First-principles data

Experimentally, RuGe0.5Si0.5 (alloy, P213) has a band gap of 0.2 eV (electrical transport). At the N12-SX level, ordered RuGe$_{0.5}$Si$_{0.5}$ in P2$_1$ shows a computed minimum vertical band gap of 0.876 eV.
Experiment gives C5H5Cl3Ti (P21/m) at ambient pressure a volume of 14.71 Å³/atom (296 K, diffraction). According to HSE06+D3, C$_5$H$_5$Cl$_3$Ti in P2$_1$/m (at 1.5 gigapascals) has a volume of 13.1 Å³/atom.
At the PBEsol+DMFT level, FeCo4Zn2Sn in P4/mmm shows a maximum long-time d-shell magnetic moment in the paramagnetic phase of 2.513 μ_B and a max. d-shell μ$_{inst}$ of 2.725 μ_B.
At the r²SCAN level, V$_3$Pd intermetallic in Pm-3m shows a formation energy per atom of 0.02 eV per atom.